{"compound": "CuTa₂Sb₃", "space_group": "P-4m2, No. 115", "method": "HSE06 hybrid DFT", "bulk modulus [GPa]": 139}
{"compound": "Ca₆In₂O", "space_group": "Fm-3m, No. 225", "system": "+2% biaxial strain in (110), no Poisson relaxation", "method": "SevenNet-0 (machine-learned potential)", "E_strained − E_unstrained [meV atom⁻¹]": 5.161, "mean biaxial stress (tension positive) [GPa]": 1.389}
{"compound": "TiV2C2", "space_group": "Immm", "method": "MACE-MPA-0 (machine-learned potential)", "remark": "without LO-TO splitting", "highest-frequency Γ mode without LO–TO splitting [cm⁻¹]": 655}
{"compound": "BaScCuSe₃", "space_group": "Cmcm, No. 63", "system": "+3% axial strain along [100] at fixed cross-section", "method": "r2SCAN meta-GGA", "mean nearest-neighbour distance [Å]": 2.629, "distance from scandium to the closest atom in its first coordination shell [Å]": 2.721, "longest Sc–X distance (X = first-shell neighbor) [Å]": 2.804}
{"compound": "BiNbO4", "space_group": "C2/c", "system": "-0.75% biaxial strain in the (010) plane", "method": "HSE06 hybrid DFT", "V/N [Å3/atom]": 13.0, "observed": "unstrained BiNbO4 (P-1): volume 13.55 Å³/atom (diffraction)"}
{"compound": "ferroelectric LiNbO₃", "method": "evGW@r2SCAN", "calculated lowest direct bandgap [eV]": 5.759, "observed": "smallest direct gap 3.9 eV (single crystal, 298 K, direct transition)"}
{"compound": "rhombohedral Sb2Te3", "space_group": "R-3m", "system": "+2.25% shear strain between [1-100] and [0001]", "method": "PET-MAD-S 1.6+D3(BJ) (machine-learned potential)", "E_strained − E_unstrained [meV atom⁻¹]": 1.012, "shearing stress (τ) [GPa]": 0.424}
{"compound": "NbRuFeIn", "space_group": "F-43m, No. 216", "system": "ε_biax = +3% in the (001) plane", "method": "BEEF-vdW", "V/N [Å3/atom]": 16.1}